DFT results

compound; space group; system; lab value; functional; remark; net spin moment [Bohr magnetons per atom]
cubic Mn2CoGa; F-43m; -; saturation moment per atom = 0.525 μB (5 K, magnetometry); DFT-LDA; doubtful; 0.5
monoclinic Na2TiCrS4; P2/m; using the Na2TiCrSe4 cell parameters; -; r²SCAN; -; 0.5
CaVBr5Cl; P1; -; -; r2SCAN+rVV10; -; 0.1
TiCu3Al2; P4/mmm; -; -; DFT-LDA; -; 0.1